Simulation summary

Crystal; Space group; System; Functional; Remark; Calculated energy band gap [eV]; expt.
Mo2WTa2(010) surface; Fmmm; film thickness 4.6 Å; DFT-PBE; -; 0.0; -
GaIn3Te4; Pm; two-dimensional crystal, N = 3 layers; HSE06@PBE; -; 1.2; -
AuLi3H4O4; Cm; -; PBE+D3(BJ); -; 2.1; -
Si3C2Ge; Imm2; -; DFT-PBEsol; -; 0.0; -
InN; F-43m; (110) surface, 14.1 Å film; DFT-HSE06; -; 0.9; bulk InN (zincblende, F-43m): band gap = 0.61 eV (direct)
In5AlTeSe3S2; -; two-dimensional crystal; DFT (LDA); -; 1.3; -
ZrHf3S8; P2/m; -; HSE06@PBE; -; 1.7; -
BPC2; P2221; (110) surface, 11.4 Å film; GLLB-SC; -; 0.7; -
B2AsSb; P3m1; -; DFT-HSE06; -; 1.2; -
Ba3Si6N2O12; P-3; -; HSE06@PBE; -; 6.4; optical gap = 5.25 eV (powder, Tauc plot with exponent 1/2, diffuse reflectance)
MoNb(100) surface; Cmmm; film thickness 8.1 Å; DFT-PBEsol; -; 0.0; -
trigonal Te; P3121; (0001) surface, 11.9 Å film; DFT-PBE; doubtful: the gap is so narrow that the bands may be crossed or inverted; 0.1; Te (P3121): band gap = 0.34 eV (at 10 K, by optical absorption, on a single crystal)
A15 W; -; -; DFT-PBEsol; -; 0.0; band gap = 0 eV (β, a metal, no gap)
Cd2ZnMgO4; Amm2; -; HSE06@PBE; -; 2.1; -
MgSiO3(001) surface; Pnma; film thickness 9.7 Å; HSE06@PBE; -; 5.2; bulk MgSiO3 (enstatite, Pbca): band gap = 8.8 eV (300 K, normal-incidence specular reflectance)
MoTa3S8; -; two-dimensional crystal; DFT (LDA); -; 0.0; -